First-principles data

formula, symmetry, case, functional, remark, atomic volume [Å³ per atom], experiment
ordered NiMoSi1.5Ge0.5, "P4mm, #99", -, PET-OMat-S (machine-learned potential), -, 13, -
Au6Sn5, "C2/c, #15", (001)-plane biaxial strain: -0.75%, r2SCAN meta-GGA, -, 23, -
Ba6SnO8, "Fm-3m, #225", -, DFT-LDA, -, 20, -
LaBiCu2O4, P-3m1, -, SevenNet-l3i5 (machine-learned potential), -, 18, -
SnReSe4, P2/m, -, rev-vdW-DF2, -, 23, -
Zr2OsCo, "R-3m, #166", -, r2SCAN meta-GGA, not the ground state, 17, -
lead zirconium oxide, "Amm2, #38", -, PET-MAD-S 1.6 (machine-learned potential), -, 15, volume 14.36 Å³/atom (diffraction)
AgCdPS4, "I-4, #82", -, DFT (PBEsol), -, 23, -
NaO2Cl, Cmcm, -, vdW-DF2, -, 16, -
In6P4SbAs, "C222, #21", -, GFN1-xTB (tight binding), -, 28, -
Ru2Co3Pd2, "C2/m, #12", -, DFT (PBEsol), -, 13, -
AlMo3, "Fm-3m, #225", -, vdW-DF3-opt2, -, 15, -
Ag2CuAu9, "C2/m, #12", (100)-plane biaxial strain: -0.75%, r2SCAN meta-GGA, -, 17, -
TaAg5, "P-62m, #189", -, EAM (force field), -, 17, -
silver indium ditelluride, "I-42d, #122", at a pressure of 4 GPa, HSE06 hybrid DFT, -, 32, AgInTe2 (I-42d) at ambient pressure: volume 33.02 Å³/atom (diffraction)
matlockite-type gadolinium oxide chloride, -, -1.5% strain applied along the [001] axis, GAM, -, 18, -
Pb2YNbO6, "C2/m, #12", (001)-plane biaxial strain: +0.8%, r2SCAN meta-GGA, -, 14, -
ordered Rb2MgSn0.5Si0.5, "Amm2, #38", -, LAK, -, 41, -
GeIBr2, "C2/m, #12", -, HSE06+D3, -, 42, -
MgGeP2, P-4m2, -, DFT (PBEsol), -, 22, -
ordered BeBr1.5I0.5, "Cm, #8", -, r2SCAN+D3(BJ), -, 29, -
Zn3InAlSe6, "R3, #146", -, r2SCAN meta-GGA, -, 25, -
TaNb6, I4/mmm, -, DFT (PBEsol), -, 17, -
Ti3Cu4SiGe, "P-62m, #189", -, PET-OMAD-S (machine-learned potential), -, 14, -